First-principles data

Y3InO6 [R-3], neutral O vacancy, O-rich by HSE06 → formation energy 5.4 eV
CdTi2O5 [Cmcm] by derived from HSE06, and from the study of self-trapping (r2SCAN, with the carrier's self-interaction removed), with any spin-orbit correction → theoretical band gap, with any spin-orbit shift, less the depth of the self-trapped hole's level 2.52 eV
ullmannite-type BiIrSe, neutral Se vacancy defect (VSe) by r²SCAN → change of the net moment by a vacancy 0.00 μB
FeNb4S8 [P63/mmc], (0001) surface by r²SCAN → adsorption energy of H by r2SCAN 0.09 eV, adsorption energy of OH by r2SCAN -0.805 eV, adsorption energy of H less that of OH by r2SCAN 0.89 eV
Ir2Sn3 [P63/mmc] by PBEsol → bulk modulus 147 GPa
PaMoO5 [C2/c] by r²SCAN → shear modulus 85 GPa, Young's modulus 222 GPa
Zr6ZnN [R-3] by r²SCAN → mean surface energy of the equilibrium shape 1.638 J/m², share of the equilibrium shape on its main form of face 43 %, flatness of the equilibrium shape 1.06, elongation of the equilibrium shape 1, sphericity of the equilibrium shape 0.95, formation energy of a 5 nm particle -0.233 eV per atom
MnFeGa2 [I4/mmm] by r²SCAN → formation energy -0.2 eV/atom
arsenic monosulfide [C2/c] by HSE06 → theoretical band gap 2.4 eV [observed: As4S4 (α-realgar, P21/c): band gap = 2.4 eV]
GdRu2Si2 [I4/mmm] by r²SCAN → bulk modulus 155 GPa
Cu2ZnGeTe2Se2 [C2] by r2SCAN+rVV10 → formation energy -0.3 eV/atom
FeCoAl2 [P4/mmm] by r²SCAN → bulk modulus 129 GPa
Sr2HfS4 [Pbam] by r2SCANh → theoretical least direct gap 2.46 eV, theoretical band gap with spin-orbit coupling 2.45 eV, density 4.58 g/cm³, energy above competing phases 21 meV/atom
Sr3MoN4 [Pbca] by r²SCAN → magnetic moment 0.0 μB/atom
silver sesquioxide [Fdd2] by HSE06 → volume 13 Å³/atom [observed: volume = 12.36 Å³/atom (diffraction)]
Hg3(AsO4)(BO3) [Pna21] by r²SCAN → formation energy -1.1 eV/atom
YZr3N4 [C2/m] by r2SCAN, quasi-harmonic to first order → mean linear thermal expansion at 300 K by r2SCAN 6.9 10⁻⁶/K, mean linear thermal expansion from 300 to 1000 K by r2SCAN 8.1 10⁻⁶/K, mean Grüneisen parameter at 300 K by r2SCAN 1.80, thermal pressure coefficient at 300 K by r2SCAN 4.79 MPa/K
Li4MgHg [P-3m1], (10-10) surface by r²SCAN → surface energy 0.6 J/m2
Sr3NbO6 [P21/c] by r²SCAN → volume 15 Å³/atom
CeCu2Ge2 [I4/mmm] by r²SCAN → density 7.80 g/cm³, energy above competing phases -73 meV/atom, cohesive energy 4.47 eV/atom, states at Fermi level 0.31 per eV per atom
HfRhCu2(114) [I4/mmm] by r2SCAN+rVV10 → surface energy 2.4 J/m2
Ba2PtTe [Fm-3m] by DD-r2SCANH with spin-orbit coupling → excess of the least direct gap over the band gap by DD-r2SCANH 0.00 eV
ErMn2Si2 [I4/mmm] by r²SCAN (remark: 4f moments left out) → magnetic moment 0.0 μB/atom
YMgSn [P-62m] by r²SCAN → largest atomic moment 0.28 μB, magnetisation 0.13 T, size of the spin polarisation at Fermi level 11 %, lead of parallel spins over the best other order 7 meV per magnetic atom